When the (112̄0) facet of RhCu (#187) (8.0 Å film) is calculated with GGA-PBE, the work function φ is 4.47 eV. We ran GGA-PBE on the (110) facet of MoCu₂Al (#123) (3.9 Å film) and found that its work function φ is 4.30 eV. We ran GGA-PBEsol on the (0001) surface of hcp Zn (P63/mmc) (21.6 Å film) and found that its work function φ is 4.25 eV. Experiment gives it a work function of 4.26 eV ((0001) face, photoelectric). We ran r²SCAN on the (010) facet of ordered Zr₀.₅Ti₀.₅Si (#26) (15.4 Å film) and found that its work function φ is 3.76 eV. When the (101) facet of Th₃Si₂ (#127) (3.6 Å film) is calculated with r²SCAN+SOC, the work function φ is 3.10 eV. We ran GGA-PBEsol on the (100) facet of ZrVNi₄ (#12) (15.5 Å film) and found that its work function φ is 4.82 eV. We ran GGA-PBEsol on a (001) film of FeB (about 7 Å thick, with Al for the outermost B) and found that its work function φ is 4.03 eV. We ran HSE on the (100) surface of BiCuSeO (P4/nmm) (5.8 Å film) (remark: doubtful: the step to a band edge, which was taken from another method's bands, may not hold here) and found that its work function φ is 4.14 eV. We ran DFT-LDA on a (010) film of TiSi₂ (about 8 Å thick, with Al for the outermost Si) and found that its work function φ is 4.54 eV. We ran GGA-PBEsol on the (001) surface of RhGe (Pnma) (12.9 Å film) and found that its work function φ is 4.63 eV. We ran GGA-PBEsol on the (110) facet of Ni₂ZnGa (#123) (8.1 Å film) and found that its work function φ is 4.82 eV. When a sheet of GeGa₂Te₄ (#160) (2 layers) is calculated with DFT-LDA (remark: doubtful), the work function φ is 5.04 eV. When the (001) surface of Nb4N5 (I4/m) (8.6 Å film) is calculated with GGA-PBEsol, the work function φ is 3.47 eV. We ran r²SCAN on a (11-20) film of CoPt (about 8 Å thick ({110} on the underlying cubic axes), with Fe for the outermost Co) and found that its work function φ is 4.75 eV. We ran PW91 on the (001) surface of InBi (P4/nmm) (14.6 Å film) and found that its work function φ is 4.36 eV. When the (110) facet of CoCu₂Ti (#99) (6.4 Å film) is calculated with r²SCAN, the work function φ is 4.70 eV. We ran PBE+D3(BJ) on a sheet of NbSe₂ (#194) (2 layers) and found that its work function φ is 5.55 eV. Measurements on NbSe2 (P63/mmc) find a work function of 5.9 eV. When the (110) surface of TaTe4 (P4/mcc) (9.4 Å film) is calculated with GGA-PBEsol, the work function φ is 4.11 eV. We ran DFT-LDA on a sheet of CoC₂N₂S₂ (#12) (3 layers) and found that its work function φ is 5.00 eV. When a sheet of BiTaS4 (Cm) (3 layers) is calculated with GGA-PBE (remark: doubtful: the cells may differ in a second way, such as a distortion that only some of them made, so their differences needn't come from the stated change), the work function φ is 6.11 eV. We ran GGA-PBE on a sheet of ordered Ta₀.₇₅Nb₀.₂₅S₂ and found that its work function φ is 5.96 eV. When the (100) facet of NiCu₅ (#12) (6.1 Å film) is calculated with optB88-vdW, the work function φ is 5.16 eV. When the (110) facet of ScTaB₂ (#31) (8.4 Å film) is calculated with rev-vdW-DF2, the work function φ is 3.98 eV. When the (112̄0) facet of TaMoCN (#156) (4.4 Å film) is calculated with r²SCAN, the work function φ is 4.03 eV. When the (100) surface of YSc4N5 (C2/m) (4.6 Å film) is calculated with GGA-PBEsol, the work function φ is 3.78 eV. We ran GGA-PBE on the (101̄0) facet of NbC (#194) (9.6 Å film) and found that its work function φ is 3.80 eV. In the lab, NbC (Fm-3m) shows a work function of 4.1 eV. When the (001) surface of FeB-type TiSi (Pnma) (12.4 Å film) is calculated with r²SCAN, the work function φ is 4.11 eV. We ran r²SCAN on the (101) facet of γ-TiCu (8.3 Å film) and found that its work function φ is 4.36 eV. We ran rSCAN on the (110) facet of Ag (8.5 Å film) and found that its work function φ is 4.31 eV. When it is measured, the work function is 4.25 eV ((110) face). When a sheet of MoVS₄ (#51) (3 layers) is calculated with DFT-LDA, the work function φ is 6.13 eV. We ran GGA-PBEsol on a (11-20) film of TiTaC (about 9 Å thick, with Al for the outermost Ta) and found that its work function φ is 3.86 eV. When the (0001) facet of ReRu₃ (#194) (8.6 Å film) is calculated with GGA-PBEsol, the work function φ is 5.09 eV.